## BaSrAlGe (Amm2)
GGA-PBEsol results
remark: without LO-TO splitting
highest Γ-point phonon frequency: 261 cm-1

## Ta2CrCo (No. 225), at the lattice parameters of Ta2CrRu
HSE06 results
remark: without LO-TO splitting
highest Γ-point phonon frequency: 264 cm-1

## KRhS2 (No. 166)
MACE-MPA-0 (machine-learned potential) results
remark: without LO-TO splitting
highest Γ-point phonon frequency: 328 cm-1

## CdI2-type VI2 (P-3m1), +3% uniaxial strain along [1-100], other dimensions held
LDA results
remark: without LO-TO splitting
highest Γ-point phonon frequency: 204 cm-1

## ordered Zr0.25Ti0.75S2 (No. 166), external pressure of 6 GPa
PET-OMat-S (machine-learned potential) results
remark: without LO-TO splitting
highest Γ-point phonon frequency: 384 cm-1

## Sc2Ru4BCSi2 (No. 38), at the lattice parameters of Sc2Co4BCSi2
GGA-PBEsol results
remark: without LO-TO splitting
highest Γ-point phonon frequency: 800 cm-1

## VBiO5 (C2/c), +1.5% biaxial strain in the (001) plane
GGA-PBEsol results
remark: without LO-TO splitting
highest Γ-point phonon frequency: 876 cm-1

## WF5 (No. 15), biaxially strained by +2.4% in the (001) plane, cell otherwise fixed
rVV10 results
remark: without LO-TO splitting
highest Γ-point phonon frequency: 684 cm-1
lab value: unstrained WF5 (C2/m): highest zone-centre phonon 751 cm⁻¹ (powder, 295 K, ATR infrared spectroscopy)